Calculated properties

## PdSe (P42/m)
r2SCAN results
atomic volume: 20.0 Å3/atom
experiment: PdSe (P42/mbc): volume 19.50 Å³/atom (153 K, diffraction)

## Al1 Ga1 In2 Sb4 (Pmm2), ε_[010] = -1.5%, uniaxial
r2SCAN results
atomic volume: 31.8 Å3/atom